First-principles data

* α-elemental iron (001) surface, 5.7 Å thin film: PBE average nearest-neighbour interatomic distance 2.437 Å, film thickness (nucleus to nucleus) 4.284 Å, smallest interatomic separation 2.437 Å
* VMoN<sub>2</sub> (P-6m2): r²SCAN enthalpy of formation -0.86 eV per atom
* Mn<sub>3</sub>Ge (0001) surface (P6<sub>3</sub>/mmc), 4.1 Å thin film: PBEsol net magnetic moment μ 0.67 μ_B/atom
* kesterite-type copper zinc tin sulphide, In<sub>Sn</sub> defect, substituted fraction x = 1/4: PET-MAD-S 1.6 (machine-learned potential) substitution energy -0.66 eV
* copper diselenide (100) surface (Pnnm), 9.9 Å thin film: LDA DOS near E<sub>F</sub> (about ±0.2 eV) 0.572 states/eV per atom
* Co<sub>3</sub>NiSi<sub>8</sub> (Cmmm), neutral Ni<sub>Si</sub> defect (next to 2 Co and 2 Ni), periodic cell with 24 atoms: PBE DOS near E<sub>F</sub> (about ±0.4 eV) 0.416 states/eV per atom
* Ba2ZnWO6 (Fm-3m): mBJ calculated max. energy gap near E<sub>F</sub> 4.071 eV, calculated energy separation between the highest filled and lowest empty states 4.071 eV
* Cr (Im-3m): RPBE (remark: doubtful) calculated band gap E<sub>g</sub> 0.00 eV; vs lab value: band gap 0 eV (a metal, no gap)
* CaAl<sub>2</sub>PbSi (11-20) surface (P3m1), 8.7 Å thin film: PBE ionization energy 3.72 eV
* Cu<sub>5</sub>ZnS<sub>4</sub>Te<sub>2</sub> (P3m1), P<sub>S</sub> defect (site 3 of 4), 25% P substitution: LDA DOS near E<sub>F</sub> (about ±0.4 eV) 0.442 states/eV per atom
* Al<sub>2</sub>Cl<sub>5</sub>F, two-dimensional crystal: HSE06@PBE (remark: doubtful) ionization energy 8.72 eV
* Ga<sub>3</sub>NAs<sub>2</sub> (P3m1), Se<sub>As</sub> defect (site 2 of 2), substituted fraction x = 1/8: PBEsol cell parameter a 3.758 Å, c-axis length 9.275 Å, avg. dopant–NN distance (4 neighbors) 2.489 Å, relative change in volume per atom 0.825 %
* AlHf2VO8 (I-4), neutral Hf vacancy (site 1 of 2), 24-atom cell: vdW-DF-cx M<sub>tot</sub> per cell 4 Bohr magnetons, maximum spin magnetic moment on a single atom 0.668 Bohr magnetons
* MnFeNi (I4mm): PBEsol (remark: doubtful) cell parameter a 2.427 Å, c-axis length 10.60 Å, ρ 9.016 g cm⁻³, average nearest-neighbour interatomic distance 2.427 Å, smallest interatomic separation 2.427 Å
* tetragonal hafnium(IV) oxide, N<sub>O</sub> defect, 6.25% N-doped, under -2% (001) epitaxial strain: PBEsol (remark: doubtful) M<sub>tot</sub> per cell 0.999 Bohr magnetons, maximum spin magnetic moment on a single atom 0.392 Bohr magnetons
* WTaO4 (P-421m), Cl substituting for O (next to 2 Ta and 1 W), 1 in 16: r²SCAN DOS near E<sub>F</sub> (about ±0.4 eV) 0.318 states/eV per atom